## NiCo2Si3 (space group P4/mmm), on the lattice of RuCo2Si3
DFT (r2SCAN) results
computed band gap: 0.00 eV

## GeS2 (space group P42/mnm)
DFT-PBEsol results
volume: 19.5 Å³/atom
experimental value: GeS2 (I-42d): volume = 22.88 Å³/atom (diffraction)

## CoAuSi2As2 (space group R3m), on the lattice of CoZnSi2As2
DFT-PBE results
computed band gap: 0.00 eV

## InLiO (space group P4/mmm)
WC results
remark: without LO-TO splitting
highest zone-center phonon: 382 cm-1

## LaRu2Si2 (space group I4/mmm)
DFT (r2SCAN) results
density of states within about 0.2 eV of the Fermi level: 0.396 states/eV per atom

## K2P4S7 (space group C2/c)
DFT (r2SCAN) results
density: 2.125 g/cm³
mean distance to the nearest neighbour: 2.268 Å
lattice constant a: 9.901 Å
lattice constant b: 7.676 Å
lattice constant c: 17.54 Å
β of the conventional cell: 90.05 °

## TiW2MoS8 (space group P3m1), +1.5% uniaxial strain along [11-20]
PBE+D3(BJ) results
lattice constant a: 3.185 Å
lattice constant c: 23.94 Å
density: 6.006 g/cm³
mean distance to the nearest neighbour: 2.403 Å
shortest distance from W to its first shell of neighbours: 2.407 Å
longest distance from W to its first shell of neighbours: 2.421 Å

## WMoP2Br2 (space group P-6m2), at 1 GPa
r2SCAN+rVV10 results
computed band gap: 0.00 eV

## Ag3PbP7 (space group P21/m)
DFT-PBEsol results
computed band gap: 0.28 eV

## Ta2NbN3 (space group P-6m2)
PET-OMat-S (machine-learned potential) results
formation energy: -0.95 eV/atom

## InBP2 (space group R3m)
DFT (LDA) results
volume: 17.7 Å³/atom

## alpha-quartz SiO2 (space group P3221), at 20 GPa
PBE+D3(BJ) results
computed band gap: 6.60 eV
experimental value: SiO2 (quartz, P3121) at ambient pressure: band gap = 9.0 eV (approximate)

## MnCoPd2 (space group Pmmm)
PET-OMat-S (machine-learned potential) results
shear modulus (Hill average): 63.43 GPa
Young's modulus (Hill average): 163.6 GPa
highest zone-centre vibration of the computed cell: 255.9 cm⁻¹

## PtNi5 (space group P2/m), +2.25% uniaxial strain along [010]
WC results
computed band gap: 0.00 eV

## AlNbO4 (space group Cmmm), +3% uniaxial strain along [001]
DFT-PBE results
lowest optical phonon at the zone centre (negative if imaginary): -138.7 cm⁻¹

## FeI3O9 (space group P63)
DFT (r2SCAN) results
remark: not the ground state
magnetic moment: 0.38 μB/atom